Formula	Symmetry	lab value	Functional	Remark	Result
AgCdCl3	C2/m	-	PBEsol	-	formation energy from the elements -0.85 eV atom⁻¹
Ni9Cu2Ag	C2/m	-	HSE06	doubtful	average volume per atom 11.9 Å³ per atom
ScNi4Sb	F-43m	-	LDA	-	formation energy from the elements -0.42 eV atom⁻¹
Pd4Mg3Al	I4/mmm	-	PET-OMat-S (machine-learned potential)	-	incompressibility 105 GPa
Rb2KNaPt2C4	Cm	-	r2SCAN	-	average distance between K and its 12 nearest neighbours 3.434 Å; average distance between Na and its 12 nearest neighbours 3.452 Å
Mg2ScNi3	P4/mmm	-	vdW-DF-cx	-	average volume per atom 14.4 Å³ per atom
ScInN2	R-3m	-	HSE06	-	calculated band gap Eg 2.17 eV
1T-HfS2	-	highest zone-centre phonon 337.4 cm⁻¹ (1T, single crystal, 300 K, Raman scattering)	r2SCAN+D3(BJ)	without LO-TO splitting	highest optical phonon frequency at Γ 336 1/cm